PBEsol predicts that orthorhombic InAu3O2 (indium gold oxide) (Pmma, #51) has a unit-cell edge length a of 7.878 Å, a unit-cell parameter b of 5.900 Å, a lattice parameter c of 4.791 Å, a crystallographic density D_x of 11.00 g/cm3 and a mean distance to the closest neighbouring atom of 2.089 Å.
MACE-MPA-0 (machine-learned potential) predicts that monoclinic GeSi3O8 (C2/m, #12) has a K_0 of 261 GPa.
PBEsol+SOC predicts that hexagonal LaBr3 (P63/m, #176) ((0001)-plane biaxial strain: +2.4%, cell clamped out of plane) has a calculated bandgap of 2.89 eV. When unstrained LaBr3 (P63/m) is measured, the band gap is 5.3 eV.
LDA predicts that Ge4SSeTe2 (Pm) (at 1.5 GPa) (remark: doubtful: the gap is so narrow that the bands may be crossed or inverted) has a calculated bandgap of 0.12 eV.
HSE06 gives cubic SbAl3N4 (P-43m, #215) a calculated bandgap of 0.00 eV.
PBE gives tetragonal Bi2O2Se (I4/mmm, #139) (at p = 4.5 GPa) a CBM effective mass of 0.16 m_e. Experiment gives Bi2O2Se (I4/mmm) at ambient pressure an electron mass of 0.37 m_e (along c).
PBE gives Pb2SnHfO6 (R3m) an E_form of -2.00 eV per atom.
rVV10 predicts that tetragonal Ni11Ge2Te4 (P4mm, #99) (biaxially strained by -1% in the (001) plane) has a unit-cell edge length a of 3.721 Å, a lattice parameter c of 19.45 Å, a crystallographic density D_x of 8.021 g/cm3, a mean distance to the closest neighbouring atom of 2.533 Å, a shortest bond length from Te to its first coordination sphere of 2.525 Å and a d_max from Te to its first coordination shell of 2.636 Å.